Simulation summary

compound; space group; case; measured; method; energy of formation [eV per atom]
ordered Ga1.5Al0.5O3; R-3; -; -; DFT (r2SCAN); -2.37
Na5VWS8; P-4; -; -; DFT (r2SCAN); -1.11
ZrPtGe; P-62m; -; -; DFT (r2SCAN); -1.02
ordered Sn0.25Ge0.75Te; R-3m; -; -; r2SCAN+rVV10; -0.11
KCu3O4; P4/mmm; -; -; DFT (r2SCAN); -0.93
K2ZnO2; Ibam; -; -; r2SCAN+rVV10; -1.52
BaB3; P4/mmm; treated as non-magnetic; -; r2SCAN+rVV10; -0.37
Na2(NO2)(NO3); C2; -; -; DFT (r2SCAN); -0.94
Pt6CuSi; Fm-3m; -; -; DFT (r2SCAN); -0.24
half-Heusler YPdSb; -; -; -; DFT (r2SCAN); -1.24
NaLuO2; R-3m; -; -; r2SCAN+rVV10; -3.11
magnesium metastannate; P-31c; -; -; DFT (r2SCAN); -2.22
Lu12BiTa3O28; P2; -; -; r2SCANh; -3.50
CaCu3Ti4O12; Im-3; -; -; r2SCAN+U; -2.59
ScTiN; R-3m; -; -; DFT (r2SCAN); -1.40
Ba5Ta8Te9; Cmmm; -; -; DFT (r2SCAN); -1.07
delta′-dititanium nitride; I4_1/amd; -; Ti2N (P42/mnm): formation enthalpy = -397.4 kJ/mol, or -1.373 eV/atom (handbook value quoted as experimental); DFT-PBEsol; -1.44
AgIn7V7O28(ClO4); P1; -; -; r2SCANh; -1.97
stannous sulfide; P-4; treated as non-magnetic; SnS (orthorhombic, Pnma): formation enthalpy = -101 kJ/mol; r2SCAN+rVV10; -0.49
PbGe6O14; C2/m; -; -; r2SCAN+rVV10; -1.75
K8PdI6; Fm-3m; -; -; r2SCAN+rVV10; -1.28
Mg5ZnO6; C2/m; -; -; DFT (r2SCAN); -2.76
MgMoB4; Cmcm; -; -; DFT (r2SCAN); -0.39
TlCu3Al4O12; Im-3; -; -; DFT (r2SCAN); -1.95